| formula | space group | experiment | theory | remark | cell volume per atom [Å³ per atom] |
|---|---|---|---|---|---|
| FeGa2 | Pmmm | - | r2SCAN | - | 15.5 |
| MnGa<sub>2</sub>S<sub>4</sub> (manganese gallium sulfide) | P-3m1 | MnGa2S4 (C2/c): volume 20.77 Å³/atom (diffraction) | rVV10 | not the ground state | 21.3 |
| Au<sub>3</sub>GeS<sub>4</sub> | I-42m | - | PBEsol | - | 21.3 |
| Ta<sub>2</sub>ZnAl intermetallic | Amm2 | - | r2SCAN+SOC | - | 16.2 |